First-principles data

ordered Zn0.5Cd0.5WO4 (P2) (uniaxial strain ε = +0.8% along [100]) was studied in SevenNet-l3i5 (machine-learned potential), where its atomic volume equals 12.5 Å³/atom.
Rh2Bi (Fm-3m) was studied in LDA, where its atomic volume equals 18.8 Å³/atom.
Within GGA-PBE, ordered Ca0.5Sr0.5TiO3 (Pmm2) is found to have an atomic volume of 12.3 Å³/atom.
Pd5GaAs (P4/mmm) (uniaxial strain ε = +1% along [110]) was studied in GGA-PBEsol, where its atomic volume equals 15.2 Å³/atom.
Within r²SCAN, Mo2Ir (Fm-3m) (pressure: 3 GPa) is found to have an atomic volume of 17.8 Å³/atom.
Within PBE+U, KBaCoO3 (Cmce) is found to have an atomic volume of 17.9 Å³/atom.
RhCuAl2 (P4/mmm) was studied in GGA-PBE, where its atomic volume equals 13.5 Å³/atom.
MgCd2ZnO4 (Cm) (at 15 GPa) was studied in GGA-PBEsol, where its atomic volume equals 10.5 Å³/atom.
YScN2 (C2/m) (-0.8% uniaxial strain along [100]) was studied in GGA-PBEsol, where its atomic volume equals 12.7 Å³/atom.
Within GGA-PBE, Hf2Si4CGe5 (P3m1) is found to have an atomic volume of 18.6 Å³/atom.
Within PBE+D3(BJ), wurtzite MgO (P6_3mc) is found to have an atomic volume of 11.8 Å³/atom. As measured, MgO (Fm-3m) has a volume of 9.44 Å³/atom (diffraction).
Within PBE+D3(BJ), InTe (P6_3/mmc) is found to have an atomic volume of 29.9 Å³/atom. Experiment gives InTe (Fm-3m) a volume of 29.22 Å³/atom (diffraction).